DFT results

- PdCuIn2 (#187): DFT (PBEsol) calculated electronic band gap 0.0 eV
- TaW6Al (R-3m): r2SCAN meta-GGA bulk elastic modulus 273 GPa
- MgCd2HgS4 (#121), +0.8% uniaxial strain along [100]: revTPSS directional harmonic mean hole mass ⟨1/m_h*⟩⁻¹ 0.437 m_0, optical transition energy (median) 5.654 eV
- WRhNi2 (#139), -1% biaxial strain in the (100) plane: DFT (PBEsol) cell volume per atom 12 Å^3/atom
- Li5MnPt6 (#71), spins alternating (110) planes: r2SCAN meta-GGA magnetic moment per atom 0.0 Bohr magnetons per atom
- Ga3B3As4Sb2 (#156), on the lattice of Al3B3As4Sb2: r2SCAN meta-GGA reflectivity at 589 nm 35.44 %, index of refraction n for 589 nm light 3.879, 589 nm extinction coefficient 0.479, index of refraction n for 193 nm light 1.399, 193 nm extinction coefficient 2.914
- Ni2AuZn (#139): PET-OMat-S (machine-learned potential) elastic stiffness coefficient c44 77.54 GPa, Poisson's ratio from the Hill-averaged bulk and shear moduli 0.363, longitudinal wave velocity of the polycrystalline aggregate 4.269 km s⁻¹, isotropic aggregate V_S 1.977 km s⁻¹, Debye temperature from elastic wave velocities 280.3 K
- V2TaGe6 (#21), on the lattice of Hf2TaGe6: DFT (PBEsol) calculated electronic band gap 0.0 eV
- B2 RuAl (Pm-3m): r2SCAN meta-GGA cell volume per atom 13 Å^3/atom; vs measured: volume 13.39 Å³/atom (diffraction)
- PdAgCuS4 (#74), at 3 GPa: DFT (PBEsol) (remark: doubtful: the average over energy may be far from the value at the Fermi level itself, and can even change the other way) DOS within ~0.4 eV of E_F 0.500 states/eV per atom
- LiNbFeSn (F-43m): optB86b-vdW cell volume per atom 14 Å^3/atom
- HgSnS (#63), at 1.5 GPa: r2SCAN+rVV10 longest Hg–neighbour distance in the first coordination sphere 2.911 Å, relative change in volume ΔV/V_0 -5.104 %
- NiTi (P31m): OFR2 DOS within ~0.4 eV of E_F 1.001 states/eV per atom, spin polarisation of the electronic states near the Fermi level 18.66 %, maximum site-projected spin moment 0.333 μB
- NS2 (#2), at 4.5 GPa: PET-OMat-S+D3(BJ) (machine-learned potential) bulk elastic modulus 58 GPa
- Mg4LaGe3 (P4/mmm): HSE06 hybrid DFT cell volume per atom 22 Å^3/atom
- Cs2Li2RhO4 (Immm), +2% biaxial strain in the (001) plane: r2SCAN meta-GGA longest Cs–neighbour distance in the first coordination sphere 3.692 Å, strain along the (001) plane normal -1.040 %
- CrCo2PdN (#123): PET-OMat-S (machine-learned potential) bulk elastic modulus 170 GPa
- MgZn4STe4 (#119): DFT (PBEsol) lowest ω_opt(Γ) (< 0 if imaginary) 36.72 cm^-1
- CaCuF6 (R-3): DFT (PBEsol) spin polarisation of the electronic states near the Fermi level 99.94 %, maximum site-projected spin moment 0.487 μB
- RbSbSeTe (#160): DFT (PBEsol) electron effective mass m* 0.14 m_0
- SiSe2 (#164): RPA@r2SCAN (remark: doubtful: it includes the strain energy of another functional's geometry) total energy with respect to the I-42d structure 108.8 meV atom⁻¹
- Ti3Pt2NiSi3 (#8): DFT (PBEsol) energy relative to the Imm2 ordering 1.916 meV atom⁻¹
- D019 Fe3Ga (#194), -2% uniaxial strain along [0001]: DFT (PBEsol) cell volume per atom 11 Å^3/atom; vs measured: unstrained Fe3Ga (Pm-3m): volume 12.67 Å³/atom (diffraction)
- Al4Ru2CoCu (#38), on the lattice of Ti4Ru2CoCu: DFT (PBEsol) DOS within ~0.2 eV of E_F 0.327 states/eV per atom, spin polarisation of the electronic states near the Fermi level 6.03 %, maximum site-projected spin moment 0.237 μB
- Ta4V6GeSi (#164): r2SCAN meta-GGA DOS within ~0.4 eV of E_F 1.028 states/eV per atom
- Si2CGe (#8), -1.5% biaxial strain in the (001) plane: r2SCAN meta-GGA cell volume per atom 15 Å^3/atom
- Co4IrAl5 (#123): MACE-MPA-0 (machine-learned potential) cell volume per atom 12 Å^3/atom
- beta-SnSe (Cmcm), +3% biaxial strain in the (001) plane: rVV10 electron effective mass m* 0.10 m_0
- NaNdO2 (#166), at 9 GPa: DFT (PBEsol) cell volume per atom 13 Å^3/atom
- YC (#63), on the lattice of YB: HISS DOS within ~0.2 eV of E_F 0.412 states/eV per atom, mean carrier speed at the Fermi energy 4.985 10⁵ m/s
- ScPt2Ga (#63): mBEEF (remark: doubtful: it includes the strain energy of another functional's geometry) ΔH_f -1.1 eV/atom
- IrPd2 (#62): PBEsol+DMFT calculated electronic band gap 0.0 eV